Ni3Al4 (space group R-3m) by LAK → calculated band gap 0.00 eV
GaAl3O6 (space group Cm), (010)-plane biaxial strain: -3% by HSE06@PBE → calculated band gap 6.10 eV; vs experimental value: GaAl3O6 (alloy, R-3c): band gap 7.88 eV (film, XPS energy-loss onset)
NbBiLi2O6 (space group R3), (10-10)-plane biaxial strain: +2% by HSE06@PBE → calculated band gap 2.47 eV
La2TiMnS6 (space group Fm-3m) by HSE → calculated band gap 0.00 eV
Ge2SiC (space group P-4m2) by GGA-PBEsol → calculated band gap 0.00 eV
Au2P3 (space group C2/m) by LAK → calculated band gap 0.35 eV
rock-salt AgBr (space group Fm-3m) by GW (G₀W₀@PBE) → calculated band gap 1.82 eV; vs experimental value: band gap 2.68 eV (4.2 K, analysis of the indirect optical absorption edge)
NbHfZrN3 (space group Imm2), keeping the ZrTiNbN3 lattice by GGA-PBE → calculated band gap 0.00 eV
AlScGaInS6 (space group Cm) by GGA-PBE → calculated band gap 1.26 eV
potassium hexafluoroantimonate(V) (KSbF6) (space group P42/mcm), P = 10 GPa by revTPSS → calculated band gap 5.67 eV
Hg3ZnSe4 (space group P-43m) by r²SCAN → calculated band gap 0.00 eV
Pt3YB (space group R-3m) by DFT-LDA → calculated band gap 0.00 eV